DFT results

When Ba1 O8 P2 Si1 in C2/m, #12 (biaxially strained by -0.8% in the (001) plane) is calculated with HSE06, the V/N is 12.4 Å³/atom.
We ran PBEsol on MgLa2MnO6 in R-3 and found that its V/N is 11.4 Å³/atom.
In the lab, S (Fddd) shows a volume of 25.76 Å³/atom (298 K, diffraction). We ran optB88-vdW on S (sulphur) in I4/mmm, #139 and found that its V/N is 22.5 Å³/atom.
We ran r²SCAN on Ge4 Ni3 Pt3 in Cm, #8 and found that its V/N is 14.6 Å³/atom.
We ran r²SCAN on Ca4MgTe5 in R-3m (at 6 GPa) and found that its V/N is 27.9 Å³/atom.
We ran r2SCAN+rVV10 on PoSe2 in R-3m and found that its V/N is 29.5 Å³/atom.
We ran HSE06 on Cr1 Cu2 Pd5 in I4/mmm, #139 (remark: not the ground state; doubtful: the cell isn't fully relaxed) and found that its V/N is 14.3 Å³/atom.
When Ge1 Lu1 Pt3 in P4mm, #99 is calculated with r2SCAN-L, the V/N is 19.0 Å³/atom.